Computed values

[DFT (r2SCAN)] intermetallic PdIn in Cmcm: mass density = 9.035 g/cc, mean distance to the closest neighbouring atom = 2.746 Å, cell length a = 4.102 Å, cell parameter along the b axis = 7.050 Å, c lattice constant = 5.624 Å, mean bond length between the In site and its 6 nearest neighbours = 2.746 Å
[DFT (r2SCAN)] MnMo7 in P4/mmm: mass density = 9.767 g/cc, mean distance to the closest neighbouring atom = 2.714 Å, cell length a = 4.442 Å, c lattice constant = 6.259 Å, mean bond length between the Mn site and its 8 nearest neighbours = 2.724 Å
[DFT (r2SCAN)] intermetallic Ti3NbMn4 in Pmmm: mass density = 7.121 g/cc, mean distance to the closest neighbouring atom = 2.566 Å
[DFT (PBEsol)] ytterbium tantalum oxide (Yb6TaO12) in R-3: mass density = 9.822 g/cc, mean distance to the closest neighbouring atom = 2.093 Å, cell length a = 9.554 Å, c lattice constant = 9.055 Å, mean bond length between the Yb site and its 6 nearest neighbours = 2.226 Å
[hybrid DFT (HSE06)] SrH2F4 in Fddd: mass density = 3.116 g/cc, mean distance to the closest neighbouring atom = 1.332 Å, cell length a = 5.732 Å, cell parameter along the b axis = 10.69 Å, c lattice constant = 11.53 Å, mean bond length between the Sr site and its 8 nearest neighbours = 2.519 Å
[DFT (PBEsol)] ordered Fe3Ge0.5Sn0.5 in P4/mmm: mass density = 9.056 g/cc, mean distance to the closest neighbouring atom = 2.476 Å, cell length a = 4.013 Å, c lattice constant = 5.993 Å, mean bond length between the Ge site and its 8 nearest neighbours = 2.445 Å
[DFT (r2SCAN)] intermetallic Co3CuAl4 in Pmmm: mass density = 6.112 g/cc, mean distance to the closest neighbouring atom = 2.448 Å, cell length a = 2.920 Å, cell parameter along the b axis = 4.019 Å, c lattice constant = 8.061 Å, mean bond length between the Co site and its 8 nearest neighbours = 2.475 Å
[DFT (r2SCAN)] Al7NP6 in I-4m2: mass density = 2.474 g/cc, mean distance to the closest neighbouring atom = 2.282 Å, cell length a = 3.771 Å, c lattice constant = 36.69 Å, mean bond length between the Al site and its 4 nearest neighbours = 2.303 Å
[DFT (r2SCAN)] copper tin bismuth antimonide (Cu6Sn2BiSb) in P-6m2: mass density = 8.631 g/cc, mean distance to the closest neighbouring atom = 2.561 Å, cell length a = 4.434 Å, c lattice constant = 10.73 Å, mean bond length between the Sn site and its 8 nearest neighbours = 2.808 Å
[r²SCAN+rVV10] PbGe8C7 in P3m1 (remark: doubtful: the cells may differ in a second way, such as a distortion that only some of them made, so their differences needn't come from the stated change): mass density = 6.272 g/cc, c lattice constant = 27.21 Å
[DFT (r2SCAN)] barium silver copper antimonide (Ba2AgCu4Sb3) in P-4m2: mass density = 7.266 g/cc, mean distance to the closest neighbouring atom = 2.827 Å, cell length a = 4.636 Å, c lattice constant = 10.66 Å, mean radius of the first coordination shell around the copper site = 2.674 Å
[hybrid DFT (HSE06)] NbScSrBaO6 in R3: mass density = 5.640 g/cc, mean distance to the closest neighbouring atom = 2.139 Å, cell length a = 5.763 Å, c lattice constant = 14.09 Å, mean bond length between the Nb site and its 6 nearest neighbours = 1.982 Å
[hybrid DFT (HSE06)] calcium molybdenum oxide (Ca2MoO5) in I4mm: mass density = 2.804 g/cc, mean distance to the closest neighbouring atom = 1.934 Å, cell length a = 5.866 Å, c lattice constant = 8.813 Å, mean bond length between the Ca site and its 4 nearest neighbours = 2.258 Å
[DFT (r2SCAN)] intermetallic Li3MgV2Pd18 in I4mm: mass density = 9.800 g/cc, mean distance to the closest neighbouring atom = 2.717 Å, cell length a = 5.486 Å, c lattice constant = 23.22 Å, mean bond length between the V site and its 12 nearest neighbours = 2.724 Å
[DFT (r2SCAN)] Hg2Pb4Se5Te in P-3m1: mass density = 8.600 g/cc, mean distance to the closest neighbouring atom = 3.026 Å, cell length a = 4.318 Å, c lattice constant = 20.96 Å, mean bond length between the Hg site and its 6 nearest neighbours = 2.992 Å
[DFT (r2SCAN)] lutetium aluminum oxide (Lu6Al2O) in Fm-3m: mass density = 9.342 g/cc, mean distance to the closest neighbouring atom = 2.530 Å, cell length a = 9.268 Å, mean bond length between the Al site and its 12 nearest neighbours = 3.277 Å
[DFT (r2SCAN)] intermetallic LuRu in Pm-3m: mass density = 12.53 g/cc, mean distance to the closest neighbouring atom = 2.875 Å, cell length a = 3.320 Å, mean bond length between the Lu site and its 8 nearest neighbours = 2.875 Å; vs experiment: a = 3.329 Å (diffraction)
[DFT (PBEsol)] NaCd2InS4 in Amm2: mass density = 3.991 g/cc, mean distance to the closest neighbouring atom = 2.462 Å
[DFT (r2SCAN)] intermetallic CoIr3 in Pm-3m, under biaxial strain of +2.4% in the (001) plane: mass density = 19.21 g/cc, mean distance to the closest neighbouring atom = 2.669 Å, minimum first-shell distance around Ir = 2.669 Å, longest Ir–neighbour distance in the first coordination sphere = 2.728 Å, perpendicular strain ε⊥ along the (001) normal = -2.030 %
[DFT (r2SCAN)] rock-salt CoN: mass density = 7.694 g/cc, mean distance to the closest neighbouring atom = 1.989 Å, cell length a = 3.978 Å, mean bond length between the Co site and its 6 nearest neighbours = 1.989 Å
[hybrid DFT (HSE06)] cesium rubidium vanadium nitride (CsRbV2N4) in F-43m, under biaxial strain of -2.4% in the (001) plane: mass density = 4.546 g/cc, mean distance to the closest neighbouring atom = 2.169 Å, minimum first-shell distance around Cs = 3.354 Å, longest Cs–neighbour distance in the first coordination sphere = 3.550 Å, perpendicular strain ε⊥ along the (001) normal = 3.010 %
[r²SCAN+rVV10] SnGe2S3 in P2_1/m: mass density = 4.370 g/cc, mean distance to the closest neighbouring atom = 2.443 Å, cell length a = 5.672 Å, cell parameter along the b axis = 3.737 Å, c lattice constant = 12.99 Å, angle β between the conventional lattice vectors a and c = 96.27 °
[hybrid DFT (HSE06)] Ca4Sn3O10 in I4/mmm: mass density = 4.985 g/cc, mean distance to the closest neighbouring atom = 2.125 Å, cell length a = 4.019 Å, c lattice constant = 27.91 Å, mean bond length between the Sn site and its 6 nearest neighbours = 2.012 Å
[DFT (PBEsol)] barium copper palladium silicide (Ba4CuPdSi6) in Fmm2: mass density = 4.995 g/cc, mean distance to the closest neighbouring atom = 2.737 Å, cell length a = 8.341 Å, cell parameter along the b axis = 9.815 Å, c lattice constant = 14.42 Å, mean bond length between the Pd site and its 3 nearest neighbours = 2.415 Å